We ran rSCAN on a sheet of WSe2 (+4% biaxial strain in its plane) and found that its calculated smallest direct gap is 1.220 eV.

We ran WC on lithium fluoride in No. 225 and found that its calculated smallest direct gap is 8.776 eV. As measured, it has a band gap of 14.2 eV (single crystal, direct).

We ran GGA-PBEsol on Pb₂GaSbO₆ in No. 123 and found that its calculated smallest direct gap is 0.720 eV.

We ran HSE06 hybrid DFT on GaAl₂PAs₂ in No. 8 (-1.5% isotropic strain within the (001) plane) and found that its calculated smallest direct gap is 2.238 eV.

When ordered BaZr₀.₅Ti₀.₅O₃ in No. 99 is calculated with GGA-PBE, the calculated smallest direct gap is 2.004 eV.

When ordered MgS₀.₅Se₀.₂₅Te₀.₂₅ in No. 156 is calculated with HSE06@PBE, the calculated smallest direct gap is 2.062 eV.

We ran PBE0+D3(BJ) on Cd₆S₂Se₃Te in No. 156 and found that its calculated smallest direct gap is 1.476 eV.

We ran HSE06 hybrid DFT on α-sodium metavanadate (+0.5% isotropic strain within the (100) plane) and found that its calculated smallest direct gap is 4.844 eV. When unstrained NaVO3 (C2/c) is measured, the band gap is 3.1 eV (powder, 295 K, diffuse reflectance).

When ordered W₀.₅Mo₀.₅O₃ in No. 90 is calculated with GGA-PBE, the calculated smallest direct gap is 0.501 eV.

We ran DFT-LDA on zinc-blende Si₀.₅Ge₀.₅ and found that its calculated smallest direct gap is 1.194 eV.

When zinc metatitanate in No. 161 (in the ZnZrO₃ lattice) is calculated with GGA-PBE, the calculated smallest direct gap is 3.184 eV. As measured, unstrained ZnTiO3 (R-3) has a band gap of 3.1 eV.

We ran HSEsol on ordered CdScIn₀.₅Ga₀.₅O₄ in No. 12 (-2% isotropic strain within the (010) plane) and found that its calculated smallest direct gap is 3.266 eV.